DFT results

Within SG4, gamma-tellurium(IV) oxide (+2% uniaxial strain along [001]) is found to have an electron effective mass m* of 0.59 m_e.
Within PBEsol+SOC, VNbO4 (space group P-4m2) is found to have a theoretical bandgap of 0.00 eV.
NbW (space group Cmmm) was studied in DFT (r2SCAN), where its density of states within about 0.4 eV of the Fermi energy equals 0.739 states/eV per atom.
Within DFT-PBEsol, Pt$_6$SiSr$_2$ (space group C2/m) (+1.5% uniaxial strain along [100]) is found to have an average volume per atom of 18.3 Å^3/atom.
Within DFT-PBEsol, F$_6$MoPb (space group R$\bar{3}$m) is found to have an average volume per atom of 13.7 Å^3/atom.
InScSeTe$_2$ (space group R$\bar{3}$m) (R-3m order with 33% unlike pairs) was studied in GAM (remark: doubtful: it includes the strain energy of another functional's geometry), where its formation energy from the elements equals -0.44 eV per atom.
Within EAM (force field), WCu7 (space group Fm-3m) is found to have an average volume per atom of 12.3 Å^3/atom.
HfZr2Se6 (space group P-31c) (+2% biaxial strain in the (0001) plane) was studied in rev-vdW-DF2, where its theoretical direct gap E$_g$,dir equals 0.924 eV.
InRu$_2$Y$_3$ (space group P4/mmm) (+2% uniaxial strain along [100]) was studied in hybrid DFT (HSE06), where its average volume per atom equals 22.0 Å^3/atom.
Sn3Pb2Si3 (space group P3m1) was studied in mBEEF (remark: doubtful: it includes the strain energy of another functional's geometry), where its formation energy from the elements equals 0.29 eV per atom.
Within DFT (r2SCAN), FeLiLu$_2$O$_6$ (space group R$\bar{3}$) (spins up-up-down) is found to have a maximum site-projected spin moment of 2.375 Bohr magnetons and an energy referenced to the calculation started from parallel spins of -7.497 meV per Fe atom.
Within DFT-PBEsol, AsCu$_3$S$_4$ (space group P$\bar{4}$3m) (-1.6% biaxial strain in the (001) plane) is found to have a density of states within about 0.2 eV of the Fermi energy of 0.297 states/eV per atom, a total energy per atom referenced to zero strain of 2.462 meV per atom and an average in-plane stress (tensile positive) of -1.373 GPa.
Mn$_3$Ti$_2$W (space group P4/mmm) was studied in MACE-MPA-0 (machine-learned potential), where its formation energy from the elements equals -0.27 eV per atom.
Within DFT (r2SCAN), CCdTi$_2$ (space group R$\bar{3}$m) (on the lattice of MgTi2C) is found to have a theoretical bandgap of 0.00 eV.
Within DFT (r2SCAN), dimanganese boride (space group I4/mcm) is found to have an average volume per atom of 8.6 Å^3/atom. In experiments on it, the volume is 9.29 Å³/atom (diffraction).
Within WC, Co$_3$Mn$_2$Sn (space group P$\bar{3}$m1) (on the lattice of Mn2Co3Ge) is found to have a magnetization M of 1.50 μB per atom.
Within PET-OMat-S (machine-learned potential), FeSi-type GeRu (+0.75% uniaxial strain along [001]) is found to have an average volume per atom of 14.7 Å^3/atom.
Within HSE06+D3(BJ), C22H14N2 (space group P21/c) (remark: without LO-TO splitting) is found to have a highest-frequency Γ mode without LO–TO splitting of 3618 1/cm.
O$_6$Sc$_3$Y (space group R$\bar{3}$) was studied in MS-B86bl (remark: doubtful), where its orientationally averaged effective hole mass (harmonic average) equals 2.229 m_e.
Within hybrid DFT (HSE06), Sc3AsSeS (space group Imm2) is found to have a theoretical bandgap of 0.00 eV.
Within DFT (r2SCAN), AuFSrTe (space group P4/nmm) is found to have a formation energy from the elements of -2.03 eV per atom.
Al$_2$FeRh (space group P4/mmm) was studied in DFT-PBEsol, where its magnetization M equals 0.10 μB per atom.
Within PET-OMAD-S (machine-learned potential), PbCdSnSe3 (space group P3m1) is found to have a G$_{VRH}$ of 23.01 GPa, a polycrystalline Young's modulus (Hill) of 60.56 GPa, a C$_{11}$ of 81.77 GPa, a C$_{12}$ of 39.16 GPa, a C$_{13}$ of 43.11 GPa and a C$_{33}$ of 79.86 GPa.
Within DFT (LDA), CoIrAgCu (space group Pmm2) (remark: doubtful: it includes the strain energy of another functional's geometry) is found to have a formation energy from the elements of 0.36 eV per atom.